Computed values

formula & symmetry & case & experiment & theory & remark & result \\
\hline
C$_{4}$Si$_{3}$W & #38 & ε$_{biax}$ = -4.5% in the (001) plane, all other strains zero & - & HSE12s & - & calculated band gap 0.00 eV \\
ordered Mg$_{0.75}$Cd$_{0.25}$O & #65 & - & - & SG4 & - & shear modulus (Hill average) 91.58 GPa; Young's modulus (Hill average) 229.1 GPa; Poisson's ratio (Hill average) 0.251; longitudinal speed of sound in a polycrystal 7.427 km/s; transverse speed of sound in a polycrystal 4.283 km/s; elastic Debye temperature 649.3 K \\
B20 CoSi & P213 & -2.4% uniaxial strain along [110] & - & LDA & - & energy relative to the unstrained cell 6.706 meV/atom; uniaxial stress, positive in tension -8.719 GPa \\
Li$_{3}$PSe$_{4}$ & #31 & at 6 gigapascals & - & PBEsol & without LO-TO splitting & highest zone-center phonon 498 cm⁻¹ \\
Au$_{2}$P$_{2}$SSe$_{3}$ & #1 & - & - & r2SCAN+D3(BJ) & - & density of states within about 0.2 eV of the Fermi level 0.094 states/eV per atom \\
wurtzite InP & - & uniaxial strain ε = -2.4% along [11$\bar{2}$0] & - & LDA & - & energy relative to the unstrained cell 4.359 meV/atom; uniaxial stress, positive in tension -2.337 GPa \\
Co$_{3}$NPt & #221 & - & - & HSE06 & - & volume 11.2 Å³ per atom \\
KF & P63/mmc & - & - & r2SCAN & - & lowest optical phonon at the zone centre (negative if imaginary) 86.91 cm⁻¹ \\
Ca4BiTeSBr & I-4m2 & - & - & rVV10 & - & volume 30.1 Å³ per atom \\
BaZn3O4 & Cmmm & - & - & r2SCAN & - & lowest optical phonon at the zone centre (negative if imaginary) -52.02 cm⁻¹ \\
Mo6GeSi & Pm-3 & - & - & HSE03 & - & density of states within about 0.2 eV of the Fermi level 0.380 states/eV per atom \\
AuGaTi & #216 & - & - & PBEsol+DMFT & - & largest lasting moment of a d shell in the paramagnet 0.013 μB; largest instantaneous moment of a d shell 1.627 μB \\
Cu$_{2}$FePd & #99 & uniaxial strain ε = +2% along [100] & - & PBEsol+DMFT & - & largest lasting moment of a d shell in the paramagnet 2.639 μB; largest instantaneous moment of a d shell 2.806 μB \\
LaNiCuSi & P-6m2 & - & - & r2SCAN & - & density 6.634 g/cm³; mean distance to the nearest neighbour 2.518 Å; lattice constant a 4.069 Å; lattice constant c 10.10 Å; mean distance from the La site to its 14 nearest neighbours 3.254 Å \\
F$_{6}$InSb & #12 & under +0.75% shear between [100] and [010] & - & DD-RSH-CAM+SOC & doubtful: the cell may not be fully relaxed & calculated band gap 6.53 eV \\
Al4As3Bi & Amm2 & on the lattice of Ga4As3Bi & - & r2SCAN & - & calculated band gap 0.65 eV \\
Ba2SrSc & F-43m & - & - & rev-vdW-DF2 & - & density of states within about 0.2 eV of the Fermi level 1.463 states/eV per atom; mean Fermi velocity 1.872 10⁵ m/s \\
RuSc$_{5}$ & #12 & - & - & PBEsol & - & formation energy -0.21 eV per atom \\
AgBa$_{2}$ & #164 & - & - & HISS+SOC & - & lowest optical phonon at the zone centre (negative if imaginary) 52.39 cm⁻¹ \\
HNaSn & #40 & - & - & r2SCAN & - & shear modulus (Hill average) 9.34 GPa; Young's modulus (Hill average) 24.33 GPa; Poisson's ratio (Hill average) 0.302; longitudinal speed of sound in a polycrystal 3.009 km/s; transverse speed of sound in a polycrystal 1.604 km/s; elastic Debye temperature 191.1 K \\
Au$_{2}$InSb & #6 & - & - & r2SCAN & - & density of states within about 0.2 eV of the Fermi level 0.388 states/eV per atom; mean Fermi velocity 9.620 10⁵ m/s \\
Sc$_2$HgSeTe$_3$ & #1 & - & - & PET-OMat-S (machine-learned potential) & - & bulk modulus 16 GPa \\
BaSe$_{2}$ & #140 & - & - & PBEsol & - & lowest optical phonon at the zone centre (negative if imaginary) -50.83 cm⁻¹ \\
elpasolite Cl$_{6}$Cs$_{2}$InNa & - & - & optical gap 4.9 eV (powder, UV-vis absorption) & B1WC & - & calculated smallest direct gap 4.545 eV \\
AsO$_{5}$Ta & #129 & - & - & PBEsol & - & volume 12.8 Å³ per atom \\
L10 CoPt & P4/mmm & - & ordered moment 1.7 μB (for Co, on a powder) & rSCAN & - & density of states within about 0.2 eV of the Fermi level 0.781 states/eV per atom; mean Fermi velocity 4.464 10⁵ m/s; spin polarisation near the Fermi level -66.02 %; largest spin moment on one atom 2.233 μB \\
Ba$_{3}$GeO & #74 & - & - & r2SCAN & - & lowest optical phonon at the zone centre (negative if imaginary) 13.32 cm⁻¹ \\
SrAs2Se4 & P1 & - & - & PBEsol & doubtful & static dielectric constant 20.6 \\
MgTiGa6 & P4/mmm & - & - & HSE06 & - & calculated band gap 0.00 eV \\
MgS$_{2}$Se$_{2}$Zn$_{3}$ & #6 & - & - & HSE06 & without LO-TO splitting & highest zone-center phonon 345 cm⁻¹ \\
HgInNiRh & #216 & - & - & MACE-MPA-0 (machine-learned potential) & - & lowest optical phonon at the zone centre (negative if imaginary) 114.9 cm⁻¹ \\
Zn2SSe & R3m & - & - & LDA & doubtful: it includes the strain energy of another functional's geometry & energy relative to the P3m1 structure -3.97 meV/atom \\